Computed values

HSE predicts that Cu₂Si [Cmcm] has a calculated bandgap of 0.00 eV.
DFT-LDA predicts that CGaV₂ MAX phase has a density of states within about 0.2 eV of the Fermi energy of 0.578 states/eV per atom.
r²SCAN predicts that Mg2Cd3Te5 [R-3m] has a volumetric mass density of 6.189 g/cc, an avg. NN distance rNN of 3.011 angstrom, a cell length a of 4.261 angstrom, a cell length c of 52.40 angstrom and an average distance from the Te site to its 6 nearest neighbors of 3.017 angstrom.
GGA-PBEsol predicts that Rh2O3(II)-type gallium(III) oxide ((010) biaxial strain, ε = +0.5%) (remark: without LO-TO splitting) has an ω_max(Γ) of 699 cm^-1. Experimentally, unstrained Ga2O3 (β, C2/m) has a highest zone-centre phonon of 763 cm⁻¹ (298 K, Ag(10), highest Raman-active mode).
PET-OMAD-S (machine-learned potential) predicts that AgTeTl [Pnma] (remark: without LO-TO splitting) has an ω_max(Γ) of 145 cm^-1.
GGA-PBEsol gives GeSn₃Ta₄ [Cmmm] a Debye temperature derived from elastic moduli of 225.1 K.
GGA-PBEsol gives AlAu₂Cu [Cmmm] (remark: doubtful: it relaxed to a cell whose proportions differ from the given one's by over 8%) an enthalpy of formation of -0.27 eV atom⁻¹.
SCAN+rVV10 predicts that CdSeTe₂Zn₂ [P2] (+2.4% strain along [010], no Poisson relaxation) has a strain energy of 3.823 meV/atom and a σ_uniaxial (tensile > 0) of 2.162 GPa.
MACE-MPA-0 (machine-learned potential) gives Al4SnSb [P4/mmm] a bulk modulus B of 42 GPa.
GGA-PBEsol gives AlBaPt₄ [F-43m] a min. optical phonon freq. at Γ (imag. as negative) of -55.19 cm^-1.
HSE gives CGe₄Si₃ [Pm] (-3.6% biaxial strain in (100), no Poisson relaxation) a calculated bandgap of 0.00 eV.
PET-OMat-S (machine-learned potential) predicts that BiO₅Ta [C2/c] has a polycrystalline shear modulus in the Voigt-Reuss-Hill approximation of 19.72 GPa, a Hill Young's modulus EH of 50.07 GPa, a VRH Poisson's ratio of 0.270, a polycrystalline longitudinal elastic wave velocity vl of 3.167 km s⁻¹, a polycrystalline transverse sound velocity of 1.778 km s⁻¹ and a Debye temperature derived from elastic moduli of 225.3 K.
GGA-PBEsol gives BrCl₂K [P6₃/mmc] an elastic constant C11 of 11.48 GPa, an elastic constant C12 of 7.65 GPa, an elastic constant C13 of 9.78 GPa, an elastic constant C33 of 23.89 GPa and an elastic constant C44 of 0.20 GPa.
GGA-PBEsol gives Ga2AlNSb2 [I-4m2] an enthalpy of formation of 0.41 eV atom⁻¹.
SevenNet-0 (machine-learned potential) predicts that CMo₂N₃Nb₂ [P2/m] has a min. optical phonon freq. at Γ (imag. as negative) of -95.08 cm^-1.
GGA-PBEsol predicts that BaSrAuBi [F-43m] has a V/N of 32.4 A^3/atom.
HISS gives AgCLa₂ [R-3m] (in the unit cell of Y₂AgC) a density of states within about 0.2 eV of the Fermi energy of 0.595 states/eV per atom and an average band velocity magnitude at EF of 3.606 10⁵ m/s.
LDA (VWN) gives Ag5Ge [C2/m] a density of states within about 0.2 eV of the Fermi energy of 0.309 states/eV per atom.
GGA-PBEsol gives EuLaPo₂ [P4/mmm] a V/N of 35.0 A^3/atom.
GGA-PBEsol predicts that TiNiIn [P63/mmc] has a bulk modulus B of 137 GPa.
r²SCAN predicts that Nb₄Zr [C2/m] has a density of states within about 0.2 eV of the Fermi energy of 1.506 states/eV per atom.
DFT-LDA gives GeSe₅Sn₄ [I4] a V/N of 24.9 A^3/atom.
HSE predicts that Mo₃S₅Se [R3] (in the unit cell of Zr₃S₅Se) has a calculated bandgap of 1.15 eV.
PET-OMat-S (machine-learned potential) predicts that Ag₂Al₈RhTi [P422] has a min. optical phonon freq. at Γ (imag. as negative) of -62.45 cm^-1.
HISS gives C₃SiTiV [P3m1] a density of states within about 0.2 eV of the Fermi energy of 0.226 states/eV per atom.
HSE gives LaHgSbO [P4/nmm] (on the lattice of LaHgAsO) (remark: without LO-TO splitting) an ω_max(Γ) of 384 cm^-1.
r²SCAN predicts that ilmenite magnesium metatitanate ((11-20) biaxial strain, ε = +1%) (remark: without LO-TO splitting) has an ω_max(Γ) of 710 cm^-1. As measured, unstrained MgTiO3 (R-3) has a highest zone-centre phonon of 714 cm⁻¹ (powder, 293 K, Raman spectroscopy).
r²SCAN gives BeCdPo₂ [Pmn2₁] a min. optical phonon freq. at Γ (imag. as negative) of 23.74 cm^-1.
HSE predicts that sodium thioarsenate [I-43m] has a V/N of 22.2 A^3/atom.
vdW-DF3-opt1 predicts that AlBO₄Zn [I-4] ((001) biaxial strain, ε = -0.8%) has a V/N of 10.1 A^3/atom.
BEEF-vdW predicts that lanthanum arsenate [I4₁/a] has a V/N of 13.8 A^3/atom.
MACE-MPA-0 (machine-learned potential) predicts that CuNiRhTi [Pmmm] has an enthalpy of formation of -0.48 eV atom⁻¹.